Crystal, Symmetry, Case, Theory, Remark, Result, expt.
NaLi5P2, P3m1, "(11-20) surface, 10.8 Å film", HSE06, -, calculated E_g (direct) 1.837 eV, -
Hf4IrSi8Ti3, "Pm, No. 6", "Hf(Ti)^× defect (site 1 of 3), pure-element reservoirs, 32-atom supercell", r²SCAN, -, formation enthalpy -0.06 eV, -
antifluorite K2Se, -, "(111) surface, t_film = 12.9 Å", LDA, -, surface energy σ 0.22 J m⁻², -
TiAl2, I41/amd, "(001) surface, 17.9 Å film", revPBE, -, calculated E_g 0.00 eV, -
Al11La3, "C2/m, No. 12", "V(La)^× defect (site 2 of 2), 28 atoms/cell", r²SCAN, -, density of electronic states g(E) within roughly 0.4 eV on either side of the Fermi level 0.342 states/eV per atom, -
CuPt-ordered GaP0.5As0.5, -, "(11-20) surface, t_film = 11.8 Å", TPSS, -, calculated E_g (direct) 1.541 eV, "GaP0.5As0.5 (alloy, F-43m): smallest direct gap 2.04 eV (polycrystal, 1e+17 carriers per cm³, 300 K, electroreflectance)"
4H-S2Sn, -, "2D slab, 2-layer-thick film", HSE06@PBE, -, ionization potential 7.27 eV, S2Sn (P-3m1): ionisation energy 6.54 eV
AuCo7In4, "P2/m, No. 10", "Al(In) defect (next to 1 Au, 10 Co and 3 In), site fraction 1/8", r²SCAN, -, substitution energy -1.44 eV, -
K2AgSb, Cmcm, -, LDA (VWN), -, calculated E_g 1.06 eV, -
Zr2Ti3MoN6, Cm, -, r²SCAN, -, V/N 10.5 Å3/atom, -
cristobalite-type GeO2, "P4_12_12, No. 92", "(100) surface, t_film = 9.9 Å", HSE06, -, calculated E_g 4.97 eV, "bulk GeO2 (rutile, P42/mnm): band gap 4.68 eV (10 K, optical absorption)"
L12 TiPd3, Pm-3m, "(111) surface, 6.7 Å film", WC, -, density of electronic states g(E) within roughly 0.2 eV on either side of the Fermi level 0.480 states/eV per atom, -
Ag3Au, -, "(111) film, about 9 Å thick, with Sb for the outermost Au", revPBE, doubtful, density of electronic states g(E) within roughly 0.2 eV on either side of the Fermi level 0.495 states/eV per atom, -
claudetite (As2O3), -, "2D slab, 1 ML", PBE+D3(BJ), -, average nearest-neighbor distance ⟨d_NN⟩ 1.819 Å; out-of-plane distance between the outermost atoms 3.994 Å; a 4.552 Å; lattice parameter b 6.824 Å, -
Al2AsBi, "R3m, No. 160", "(11-20) surface, t_film = 4.2 Å", r²SCAN, -, ionization potential 5.28 eV, -
hexagonal CdTe, -, "(11-20) surface, t_film = 7.0 Å", PBE+D3(BJ), -, calculated E_g 1.82 eV, "CdTe (hexagonal, P63mc): optical gap 1.41 eV (SILAR-grown polycrystalline film, 272 nm thick, grain size about 22 nm)"
As4Fe, "C2/c, No. 15", -, PBEsol, -, shortest nearest-neighbor distance 2.301 Å, -
Zn2AsI, P3m1, "(11-20) surface, 6.2 Å film", PBEsol, -, surface energy σ 0.29 J m⁻², -
Cs2SnBr2I4, I4/mmm, "(101) surface, 6.8 Å film", PBE, -, calculated E_g 0.84 eV, "Cs2SnBr2I4 (alloy, Fm-3m): optical gap 1.4 eV (film, UV-vis-NIR absorption edge)"
YPb3, Pm-3m, -, r²SCAN, doubtful, density of electronic states g(E) within roughly 0.2 eV on either side of the Fermi level 0.514 states/eV per atom, -
AlAs2Ga2Sb, "I-4m2, No. 119", "(100) surface, t_film = 8.2 Å", r²SCAN+D3(BJ), -, ionization potential 5.02 eV, -
Mg4Na4P3Sb, "Cm, No. 8", -, MACE-MPA-0 (machine-learned potential), -, V/N 27.0 Å3/atom, -
AlAs2B, -, "film, in (11-20) orientation,, thickness ≈ 9 Å, indexed as {110} in the underlying cubic cell, P substituted for the outermost As", LAK, -, EA 4.46 eV, -
FO2RbS, "P2_1/m, No. 11", "(001) surface, t_film = 6.8 Å", PBE0@PBE, -, calculated E_g (direct) 6.866 eV, -